Simulation summary

Compound; Space group; System; Functional; Result; experimental value
LaCrGe3; P63/mmc; -2% biaxial strain in the (0001) plane; LDA; magnetization M 0.2 μB/atom; unstrained LaCrGe3 (hexagonal, P63/mmc): saturation moment per atom 0.25 μB
TiVCo2Si2; P21/m; +2% biaxial strain in the (001) plane, other dimensions held; MACE-MPA-0 (machine-learned potential); "strain energy Es 12.28 meV/atom; average in-plane normal stress (+ tensile, − compressive) 7.441 GPa"; -
W2MoS5Se; Cm; -; PET-MAD-S 1.6+D3(BJ) (machine-learned potential); bulk modulus B0 60 GPa; -
TaWGe4; Cmmm; -; PET-OMAD-S (machine-learned potential); formation energy -0.1 eV per atom; -